Computed values

## LaY7O12 (C2/c)
Boltzmann equation in the hybrid HSE06 results
coherence (tunnelling) conductivity normalised to total κL at 300 K (HSE06 + BTE): 8.00 %
ratio of maximum to minimum directional lattice thermal conductivity at 300 K from the Boltzmann transport equation with HSE06: 1.01
smallest principal value of the HSE06 BTE lattice thermal conductivity tensor at 300 K: 7.84 W/m-K
average fractional linewidth Γ/ω at T = 300 K from the HSE06 phonon BTE: 1.60 %
HSE06-BTE ⟨κl⟩ at 300 K: 7.87 W/m-K
average lattice thermal conductivity at 300 K for a grain size of 20 nm (HSE06): 2.6 W/m-K

## alpha-Bi2Ti4O11
Boltzmann equation in the hybrid HSE06 results
coherence (tunnelling) conductivity normalised to total κL at 300 K (HSE06 + BTE): 32.75 %
ratio of maximum to minimum directional lattice thermal conductivity at 300 K from the Boltzmann transport equation with HSE06: 1.39
smallest principal value of the HSE06 BTE lattice thermal conductivity tensor at 300 K: 2.33 W/m-K
average fractional linewidth Γ/ω at T = 300 K from the HSE06 phonon BTE: 3.79 %
Tr(κph)/3 at 300 K at the HSE06 level: 2.78 W/m-K

## BaMgPt2O6 (C2221)
Boltzmann equation in the hybrid HSE06 results
coherence (tunnelling) conductivity normalised to total κL at 300 K (HSE06 + BTE): 1.11 %
HSE06 anisotropy ratio (max/min) of the lattice thermal conductivity at 300 K: 4.8
HSE06 lattice thermal conductivity along the least conductive direction at 300 K: 3.87 W/m-K
HSE06 average phonon linewidth-to-frequency ratio at 300 K: 0.9 %
HSE06-BTE ⟨κl⟩ at 300 K: 13.01 W/m-K

## KNa5AlAs3 (No. 2)
Boltzmann equation in the hybrid HSE06 results
coherence (tunnelling) conductivity normalised to total κL at 300 K (HSE06 + BTE): 46.13 %
ratio of maximum to minimum directional lattice thermal conductivity at 300 K from the Boltzmann transport equation with HSE06: 1.37
smallest principal value of the HSE06 BTE lattice thermal conductivity tensor at 300 K: 0.55 W/m-K
average fractional linewidth Γ/ω at T = 300 K from the HSE06 phonon BTE: 6.36 %
Tr(κph)/3 at 300 K at the HSE06 level: 0.63 W/m-K

## Pd2Ga2O7 (No. 10)
Boltzmann equation in the hybrid HSE06 results
coherence (tunnelling) conductivity normalised to total κL at 300 K (HSE06 + BTE): 6.28 %
HSE06 anisotropy ratio (max/min) of the lattice thermal conductivity at 300 K: 3.8
HSE06 lattice thermal conductivity along the least conductive direction at 300 K: 4.50 W/m-K
HSE06 average phonon linewidth-to-frequency ratio at 300 K: 1.6 %
HSE06-BTE ⟨κl⟩ at 300 K: 9.37 W/m-K

## GdBiV2O8 (No. 119)
Boltzmann equation in the hybrid HSE06 results
coherence (tunnelling) conductivity normalised to total κL at 300 K (HSE06 + BTE): 14.86 %
HSE06 average phonon linewidth-to-frequency ratio at 300 K: 3.8 %

## LiPtO(AsO4) (No. 2)
Boltzmann equation in the hybrid HSE06 results
coherence (tunnelling) conductivity normalised to total κL at 300 K (HSE06 + BTE): 4.48 %
HSE06 anisotropy ratio (max/min) of the lattice thermal conductivity at 300 K: 1.6
HSE06 lattice thermal conductivity along the least conductive direction at 300 K: 6.54 W/m-K
HSE06 average phonon linewidth-to-frequency ratio at 300 K: 2.3 %
HSE06-BTE ⟨κl⟩ at 300 K: 8.73 W/m-K

## stishovite (SiO2) (P42/mnm)
Boltzmann equation in the hybrid HSE06 results
coherence (tunnelling) conductivity normalised to total κL at 300 K (HSE06 + BTE): 0.46 %
ratio of maximum to minimum directional lattice thermal conductivity at 300 K from the Boltzmann transport equation with HSE06: 1.85
smallest principal value of the HSE06 BTE lattice thermal conductivity tensor at 300 K: 67.80 W/m-K
HSE06 average phonon linewidth-to-frequency ratio at 300 K: 0.5 %
HSE06-BTE ⟨κl⟩ at 300 K: 87.10 W/m-K
observed: thermal conductivity = 80 W/(m K) (single crystal, 295 K, time-domain thermoreflectance)